Computed values

* Rh₂SnTe in P2₁/c: r2SCAN+rVV10 average volume per atom 18.6 A^3/atom
* LiSr₂TaO₅ in Ima2: BEEF-vdW average volume per atom 14.0 A^3/atom
* Li3GdN2 in Ia-3: DFT (r2SCAN) average volume per atom 12.1 A^3/atom
* MgZr2N3 in Immm: DFT (r2SCAN) average volume per atom 11.6 A^3/atom
* YSiTe₃ in P1̄: DFT (r2SCAN) average volume per atom 35.6 A^3/atom
* Pd₅Be₄P in P4/mmm: DFT (r2SCAN) average volume per atom 12.7 A^3/atom
* Y₂Be₂SiO₇ in P2₁: DFT (r2SCAN) average volume per atom 10.6 A^3/atom; vs observed: Y2Be2SiO7 (P-421m): volume = 10.50 Å³/atom (diffraction)
* Rb₄Ag₂H₃I₄F₅ in P1: r2SCAN+rVV10 average volume per atom 25.2 A^3/atom
* ordered Mg₀.₂Zn₀.₈Se in Imm2: DFT (r2SCAN) average volume per atom 22.5 A^3/atom
* SrHf₂₀Se₁₂ in P2₁/m: DFT (r2SCAN) average volume per atom 22.0 A^3/atom
* Cs₂PbO₃ in Cmcm: hybrid DFT (HSE06) average volume per atom 22.7 A^3/atom
* Zr₃Fe₂Ge₂Si in Cmcm: DFT (r2SCAN) average volume per atom 16.7 A^3/atom
* Ca₄MgPt₃ in I4/mcm: DFT (r2SCAN) average volume per atom 22.5 A^3/atom
* TaAgAu in P4/nmm: DFT (r2SCAN) average volume per atom 17.6 A^3/atom
* Ba5Ru9O28 in P1: DFT (r2SCAN) average volume per atom 15.5 A^3/atom
* Sr3Ga2Ge4O14 in P321: DFT (r2SCAN) average volume per atom 13.0 A^3/atom